Simulation summary

MnCu14Zn (Amm2), neutral Cu vacancy (site 2 of 7), 48-atom cell, from the pure elements | DFT (PBEsol) | formation enthalpy: 1.3 eV
L12 Ni3In, Ga replacing In, on 1 of 8 sublattice sites | HSE06 hybrid DFT | density of electronic states g(E) within roughly 0.4 eV on either side of the Fermi level: 0.322 states/eV per atom | spin polarization P close to the Fermi level: -16.89 % | total magnetic moment per cell: 11.28 Bohr magnetons | largest single-site spin moment (m_max): 0.601 Bohr magnetons
CaLaIrCu (Amm2) | HSE06 hybrid DFT | calculated bandgap: 0.0 eV
ZnAl2Se4 (I-42m), (101) surface, 14.6 Å film | sX-LDA | calculated min. direct gap: 2.584 eV [measured: bulk ZnAl2Se4 (I-4): band gap 3.52 eV (13 K, optical energy gap)]